Calculated properties

compound & symmetry & system & method & remark & result & measured \\
\hline
AgZn2GaO4 & I-42m & - & SevenNet-0 (machine-learned potential) & without LO-TO splitting & highest optical phonon frequency at Γ 601 1/cm & - \\
ZrHf2Cu6As6 & P-31m & - & r2SCAN & - & ΔH_f -0.53 eV atom⁻¹ & - \\
SiO2 & Cc & (001)-plane biaxial strain: +0.75% & r2SCAN & - & V/N 15.3 A^3/atom & unstrained SiO2 (Cc): volume = 14.65 Å³/atom (diffraction) \\
BaAg2Si & R3m & on the lattice of BaCu2Si & PBEsol & - & computed energy gap 0.00 eV & - \\
Al3Co3NbTi & Pmm2 & at the lattice parameters of TiNbRu3Al3 & PBEsol & - & density of states within about 0.2 eV of the Fermi energy 0.956 states/eV per atom; spin polarisation near the Fermi level -15.04 %; largest local magnetic moment (spin contribution) 0.984 μB & - \\
Ba2Ir3O8 & C2/m & +2.4% biaxial strain in the (001) plane, other dimensions held & PBEsol & - & computed energy gap 0.00 eV & - \\
AuPd3Fe2 & P4/mmm & collinear AFM, moments changing sign from one (100) plane to the next & OFR2 & doubtful: it includes the strain energy of another functional's geometry & total energy with respect to the ferromagnetically initialised solution 72.42 meV per Fe atom & - \\
Hf3Mn3Ru4Ir2 & P4/mmm & - & r2SCAN & - & V/N 15.4 A^3/atom & - \\